DFT results

HfTiSi4 (Amm2), neutral Ti-on-Si antisite (site 3 of 4), 30-atom cell, from the pure elements
functional: DFT-PBEsol
formation energy E_f: 1.30 eV

orthorhombic zinc monoantimonide, (010) slab, 7.7 Å film
functional: DFT-PBEsol
E_vac − E_CBM: 3.98 eV

orthorhombic nickel monogermanide (#62), (100) slab, 8.0 Å film
functional: DFT-PBEsol
mean distance to the closest neighbouring atom: 2.349 Å
film thickness measured between the outermost atomic centers: 7.187 Å
shortest interatomic distance: 2.314 Å

LaSc2S3 (Immm)
functional: AM05
remark: doubtful: it includes the strain energy of another functional's geometry
formation energy referenced to the Fm-3m phases of LaS and ScS: 83.80 meV atom⁻¹

OsRuAs4 (#10), neutral As vacancy (V_{As}) (next to 1 As, 2 Os and 1 Ru), 24-atom cell, from the pure elements
functional: SCAN
remark: doubtful: it includes the strain energy of another functional's geometry
formation energy E_f: 3.71 eV

SrSnMoO6 (#149), (11-20) slab, 5.3 Å film
functional: DFT-PBE
calculated energy band gap: 1.57 eV

CsRbZrF6 (#156)
functional: PET-MAD-S 1.6 (machine-learned potential)
aggregate shear-wave velocity V_S: 1.780 km/s
Debye temperature (elastic): 223.6 K

ZnSn2O5 (#63), (001) slab, 10.4 Å film
functional: PBE+D3
valence band maximum below the vacuum level: 6.57 eV

MnCoNi2 (#47)
functional: PET-OMat-S (machine-learned potential)
remark: not the ground state
atomic volume: 11.4 Å3/atom

LiMnAs (#129), neutral Li vacancy (V_{Li}), 24-atom cell, from the pure elements
functional: PET-OMat-S (machine-learned potential)
formation energy E_f: 0.81 eV

tetragonal molybdenum digermanide, Ga at the Ge position (Ga_{Ge}), 1 in 18
functional: DFT-PBEsol
electronic DOS in a window of about ±0.4 eV centered on the Fermi energy: 0.285 states/eV per atom

Zr4CP4 (#139), (100) slab, 4.6 Å film
functional: DFT-PBEsol
mean distance to the closest neighbouring atom: 2.350 Å
film thickness measured between the outermost atomic centers: 2.763 Å
shortest interatomic distance: 1.990 Å

CsCl-type CaTl (#221)
functional: DFT-r2SCAN
a-axis lattice constant: 3.858 Å
experimental value: a = 3.855 Å (CsCl type)

ilmenite-type magnesium metagermanate
functional: DFT-PBEsol
remark: doubtful: it includes the strain energy of another functional's geometry
formation energy from the elements: -2.26 eV/atom
experimental value: MgGeO3 (phase not stated): formation enthalpy = -1208.3 kJ/mol (298 K)

α-NaFeO2-type potassium bismuth disulfide
functional: DFT-PBE
calculated largest gap near E_F: 1.457 eV
calculated energy separation between the highest filled and lowest empty states: 1.457 eV
experimental value: band gap = 1.55 eV (powder, diffuse reflectance)

ferroelectric orthorhombic hafnium dioxide
functional: SCAN
calculated largest gap near E_F: 4.859 eV
calculated energy separation between the highest filled and lowest empty states: 4.859 eV
experimental value: HfO2 (phase not stated): band gap = 5.8 eV (approximate)

hexagonal InGaO3, neutral In vacancy (V_{In}), 30-atom cell
functional: DFT-PBEsol
average outward relaxation of the first-neighbor shell around the defect: 0.249 Å
greatest distance moved by any host atom: 0.250 Å

La3Sn7 (#65)
functional: DFT-r2SCAN
formation energy from the elements: -0.67 eV/atom

Bi2BrI5 (Cm), sheet, 2 layers
functional: HSEsol
remark: doubtful
valence band maximum below the vacuum level: 7.15 eV

Ga3Al3PSb5 (#156), neutral Al vacancy (V_{Al}) (site 2 of 3), 36-atom cell, from the pure elements
functional: DFT-r2SCAN
remark: doubtful: it includes the strain energy of another functional's geometry
formation energy E_f: 2.15 eV

half-Heusler TaFeSb (#216)
functional: DFT-r2SCAN
formation energy from the elements: -0.19 eV/atom

CdSb4 (P21/c), (001) surface, 18.1 Å film
functional: DFT-PBE
surface formation energy: 0.25 J/m²

Ti3NbN4 (#65), C at the N position (C_{N}) (next to 1 Nb and 5 Ti), 12.5% C
functional: DFT-r2SCAN
a-axis lattice constant: 6.087 Å
unit cell dimension b: 8.601 Å
unit-cell edge length c: 3.032 Å
mean dopant-site bond length (CN = 6): 2.115 Å
ΔV_atom/V_atom: 0.772 %

KCo2In9 (#191)
functional: DFT-PBE
electronic DOS in a window of about ±0.4 eV centered on the Fermi energy: 0.372 states/eV per atom

In2AlPAs2 (#8)
functional: PBE0@PBE
calculated energy band gap: 1.73 eV

ZnGeBr6 (#146), two-dimensional crystal, 1 layer
functional: revPBE+D3
valence band maximum below the vacuum level: 6.89 eV

tetragonal SiS2 (I-42d), (110) surface, 10.0 Å film
functional: HSE06@PBE
valence band maximum below the vacuum level: 7.52 eV

delta-dinickel silicide, Al at the Si position (Al_{Si}), 12.5% Al
functional: DFT-PBE
a-axis lattice constant: 4.988 Å
unit cell dimension b: 3.747 Å
unit-cell edge length c: 7.121 Å
mean dopant-site bond length (CN = 10): 2.477 Å
ΔV_atom/V_atom: 0.474 %

Ga2Al2N3P (P3m1), (11-20) surface, 8.3 Å film
functional: DFT (LDA)
remark: doubtful: it includes the strain energy of another functional's geometry
surface formation energy: 1.05 J/m²

Sc2Pt3Si2 (#55), (010) slab, 13.0 Å film
functional: optB88-vdW
vacuum work function: 3.77 eV

Si7C (#38)
functional: PW91
electronic DOS in a window of about ±0.4 eV centered on the Fermi energy: 0.103 states/eV per atom

Ga2Al2AsSb3 (#8)
functional: PET-OMat-S (machine-learned potential)
atomic volume: 28.4 Å3/atom